Computed values

When C5H4N2O2 (P21/m) is measured, a = 6.008, b = 6.352, c = 7.483 Å (single crystal, 293 K, single-crystal X-ray diffraction, on the paper's own axes). Within r2SCAN+D3(BJ), C5H4N2O2 (P21/m) (at 2 GPa) is found to have an a-axis lattice constant of 5.742 Å, a length of lattice vector b of 5.697 Å, a unit-cell edge length c of 7.361 Å, a density of 1.833 g/cm^3, a mean nearest-neighbour distance of 1.155 Å and a minimum first-shell coordination distance d_min of O of 1.055 Å.